Q: What does r2SCAN+SOC give for RbAg2NbBr8 in P-1?
A: The r2SCAN gap with the coupling is 0.24 eV.

Q: What does r2SCAN+SOC give for HLa₂LiO₃ in Immm?
A: The r2SCAN gap with the coupling is 2.37 eV.

Task: estimate the r2SCAN+SOC result for FSe₂SrY in P4/nmm.
Answer: r2SCAN gap with the coupling 0.29 eV

Task: estimate the r2SCAN+SOC result for C₂₄H₁₀Cr₂F₄O₁₀P₂ in P1̄.
Answer: r2SCAN gap with the coupling 3.25 eV

Q: What does r2SCAN+SOC give for C12H9Cl2N5OZn2 in C2/c?
A: The r2SCAN gap with the coupling is 3.41 eV.

Task: estimate the r2SCAN+SOC result for C24H46Cl2P2Pd in P-1.
Answer: r2SCAN gap with the coupling 2.82 eV

Q: What does r2SCAN+SOC give for Pb2YSbO6 in Fm-3m?
A: The r2SCAN gap with the coupling is 2.55 eV.

Task: estimate the r2SCAN+SOC result for KCuTiBr6 in C2.
Answer: r2SCAN gap with the coupling 0.83 eV

Task: estimate the r2SCAN+SOC result for AgAlF₆Li₂ in R3.
Answer: r2SCAN gap with the coupling 3.73 eV

Task: estimate the r2SCAN+SOC result for AuAsTe2 in P2.
Answer: r2SCAN gap with the coupling 0.59 eV

Q: What does r2SCAN+SOC give for Cl₆Fr₂NaSb in Fm3̄m?
A: The r2SCAN gap with the coupling is 3.28 eV.

Task: estimate the r2SCAN+SOC result for KNaF2 in R-3m.
Answer: r2SCAN gap with the coupling 6.97 eV

Task: estimate the r2SCAN+SOC result for BiIMgO₆ in P312.
Answer: r2SCAN gap with the coupling 1.79 eV

Q: What does r2SCAN+SOC give for BrI₂KSr in Cmcm?
A: The r2SCAN gap with the coupling is 4.03 eV.

Task: estimate the r2SCAN+SOC result for olivine-type Mg₂S₄Si.
Answer: r2SCAN gap with the coupling 3.45 eV

Task: estimate the r2SCAN+SOC result for Fr₂S₃Zn₂ in C2/m.
Answer: r2SCAN gap with the coupling 2.24 eV

Measurements on Bi2Mg3 (amorphous) find an optical gap of 0.15 eV (film, possibly lowered by composition fluctuations, optical measurements).
Q: What does r2SCAN+SOC give for α-Bi₂Mg₃?
A: The r2SCAN gap with the coupling is 0.00 eV.

Task: estimate the r2SCAN+SOC result for K3BiCl6 in P21/c.
Answer: r2SCAN gap with the coupling 3.43 eV

Q: What does r2SCAN+SOC give for BrHORb₂ in P2₁/m?
A: The r2SCAN gap with the coupling is 4.13 eV.

Q: What does r2SCAN+SOC give for CdGe5Br12 in C2/m?
A: The r2SCAN gap with the coupling is 2.53 eV.

Q: What does r2SCAN+SOC give for novgorodovaite (Ca₂(C₂O₄)Cl₂·2H₂O)?
A: The r2SCAN gap with the coupling is 4.07 eV.

In experiments on V2O5 (orthorhombic alpha-V2O5, Pmmn), the optical gap is 2.47 eV (powder, UV-Vis absorption).
Q: What does r2SCAN+SOC give for V2O5 in P1?
A: The r2SCAN gap with the coupling is 2.66 eV.

Q: What does r2SCAN+SOC give for C30H22F10N2O4 in P-1?
A: The r2SCAN gap with the coupling is 2.80 eV.

Task: estimate the r2SCAN+SOC result for CaAg2F8 in C2/c.
Answer: r2SCAN gap with the coupling 1.85 eV

Q: What does r2SCAN+SOC give for KHF in C2/m?
A: The r2SCAN gap with the coupling is 6.81 eV.

Q: What does r2SCAN+SOC give for F₅NaORb₂Zr in I4mm?
A: The r2SCAN gap with the coupling is 5.67 eV.

Q: What does r2SCAN+SOC give for C18H22I2N2O7 in C2?
A: The r2SCAN gap with the coupling is 3.84 eV.

Q: What does r2SCAN+SOC give for F₆NaTlZr in P3̄1c?
A: The r2SCAN gap with the coupling is 5.67 eV.

Q: What does r2SCAN+SOC give for CuK₅O₂Po in P4/mmm?
A: The r2SCAN gap with the coupling is 1.24 eV.

Task: estimate the r2SCAN+SOC result for AlBe₂F₈Rb in R3̄m.
Answer: r2SCAN gap with the coupling 7.66 eV

Task: estimate the r2SCAN+SOC result for AlCl₃ in C2/m.
Answer: r2SCAN gap with the coupling 5.80 eV

Task: estimate the r2SCAN+SOC result for LiSH·H₂O in C2/m.
Answer: r2SCAN gap with the coupling 4.79 eV